Calculated properties

CoBe$_{12}$ (I4/mmm, #139) | DFT-r2SCAN | G-modulus: 120 GPa | Young modulus: 277 GPa
Sc$_{4}$SbSe$_{2}$ (Cmcm, #63) | DFT-r2SCAN | G-modulus: 35 GPa | Young modulus: 92 GPa
Mo$_{3}$SiAs$_{3}$ (P6$_{3}$/m, #176) | r2SCAN+rVV10 | G-modulus: 55 GPa | Young modulus: 142 GPa
C16 Zr$_{2}$Ni | DFT-r2SCAN | G-modulus: 18 GPa | Young modulus: 52 GPa; vs observed: Zr2Ni (I4/mcm): Young's modulus = 76.82 GPa (polycrystal, film, nanoindentation)
CsAsS6 (Pmn21) | r2SCAN+rVV10 | G-modulus: 4.8 GPa | Young modulus: 12.7 GPa
Cr$_{7}$IrTa$_{8}$O$_{32}$ (P1, #1) | r2SCAN+U | G-modulus: 108 GPa | Young modulus: 279 GPa
Sc$_{2}$HfFe$_{5}$Co (R$\bar{3}$m, #166) | DFT-r2SCAN | G-modulus: 79 GPa | Young modulus: 199 GPa
ZrVSi (Pnma) | DFT-r2SCAN | G-modulus: 98 GPa | Young modulus: 241 GPa
As$_{2}$Te$_{3}$ (C2, #5) | r2SCAN+rVV10 | G-modulus: 11 GPa | Young modulus: 28 GPa
Zn$_{5}$Al$_{3}$CrTa$_{3}$N$_{12}$ (Pc, #7) | DFT-r2SCAN | G-modulus: 68 GPa | Young modulus: 181 GPa
LiSc$_{7}$Al(NH)(NH$_{2}$)$_{3}$F$_{20}$ (P1, #1) | DFT-r2SCAN | G-modulus: 33 GPa | Young modulus: 77 GPa
FeCo$_{3}$ (Pm$\bar{3}$m, #221) | DFT-r2SCAN | G-modulus: 68 GPa | Young modulus: 183 GPa
Sc$_{4}$Zr$_{5}$C$_{6}$N$_{2}$HF (R3m, #160) | DFT-r2SCAN | G-modulus: 132 GPa | Young modulus: 319 GPa
Zr8N9 (P63/mmc) | DFT-r2SCAN | G-modulus: 112 GPa | Young modulus: 289 GPa
NiAl3Si2O10 (Pnn2) | DFT-r2SCAN | G-modulus: 88 GPa | Young modulus: 221 GPa
GaGe$_{2}$Bi (I$\bar{4}$2d, #122) | r2SCAN+rVV10 | G-modulus: 31 GPa | Young modulus: 79 GPa